Formula, Space group, Case, Functional, Remark, Result, experiment
RbHfAsS, P4/nmm, -, HSE06 hybrid DFT, -, computed minimum vertical gap between the valence and conduction bands 0.66 eV; computed E_g^SOC 0.37 eV, -
In2AlP3, I-4m2, -, HSE06 hybrid DFT, -, computed minimum vertical gap between the valence and conduction bands 2.10 eV; computed E_g^SOC 2.06 eV, -
NdCuTe2, P2_1/c, -, HSE06 hybrid DFT, 4f levels left out, computed minimum vertical gap between the valence and conduction bands 1.12 eV; computed E_g^SOC 0.89 eV, -
LiCu3SiTe2Se2, Pnma, -, HSE06 hybrid DFT, -, computed minimum vertical gap between the valence and conduction bands 1.56 eV, -
Ca2PbZrO6, P2_1/c, -, HSE06 hybrid DFT, -, computed minimum vertical gap between the valence and conduction bands 4.06 eV; computed E_g^SOC 3.82 eV, -
OsAsP, Pmn2_1, -, r2SCAN meta-GGA, -, computed minimum vertical gap between the valence and conduction bands 1.20 eV, -
brownmillerite Sr2Fe2O5, Ima2, -, HSE06 hybrid DFT, -, computed minimum vertical gap between the valence and conduction bands 3.29 eV, "Sr2Fe2O5 (Ima2): band gap = 2.0 eV (film, optical transmission edge)"
LaVO4, P21/c, no spin, r2SCAN+rVV10, -, computed minimum vertical gap between the valence and conduction bands 4.03 eV, -